First-principles data

Compound  Space group  System  expt.  Method  Remark  Result
monoclinic ordered Ba0.75Sr0.25C2  C2  -  -  DD-RSH-CAM+SOC  -  calculated band gap 4.83 eV
hexagonal Sc2SbBi  P63/mmc  P = 1 GPa  -  hybrid DFT (HSE06)  -  volume 26.0 Å³/atom
orthorhombic NiGe  -  +1% uniaxial strain parallel to [001]  -  hybrid DFT (HSE06)  -  density of states within about 0.2 eV of the Fermi level 0.205 states/eV per atom; energy relative to the unstrained cell 0.368 meV/atom; uniaxial stress, positive in tension 1.341 GPa
PbCaF4  P4/mmm  -  -  LDA (VWN)  -  calculated smallest direct gap 4.585 eV
tetragonal ordered Mg1.5Zn0.5Ag  P4/mmm  -  -  DFT (PBEsol)  -  volume 17.5 Å³/atom
rhombohedral ScInSb2S6  R3m  +1.5% equibiaxial strain in (0001)  -  PBE0  -  calculated band gap 1.67 eV
wurtzite ZnO  P63mc  +1.5% shear strain between [1-100] and [11-20]  ZnO (P63mc): highest zone-centre phonon = 552 cm⁻¹ (the silent B1 mode, at 10 K, by inelastic neutron scattering, on a single crystal)  DFT (r2SCAN)  without LO-TO splitting  highest zone-center phonon frequency 544 cm-1
orthorhombic TiRu7  Cmm2  -  -  DFT (PBEsol)  -  density of states within about 0.2 eV of the Fermi level 0.884 states/eV per atom; shear modulus (Hill average) 172.1 GPa; Young's modulus (Hill average) 435.9 GPa; Poisson's ratio (Hill average) 0.267; longitudinal speed of sound in a polycrystal 6.830 km/s; transverse speed of sound in a polycrystal 3.852 km/s
cubic HfRuCoGa  F-43m  -  -  PET-OMat-S (machine-learned potential)  -  lowest optical phonon at the zone centre (negative if imaginary) 173.5 cm⁻¹
rhombohedral In2Al5As4P3  R3m  -  -  PET-OMat-S (machine-learned potential)  -  volume 23.9 Å³/atom
cubic Ba2GaTaO6  Fm-3m  -  -  MACE-MPA-0 (machine-learned potential)  without LO-TO splitting  highest zone-center phonon frequency 743 cm-1
trigonal GaSiO3  P-31m  -  -  DFT (r2SCAN)  -  mean electron effective mass 0.39 m_e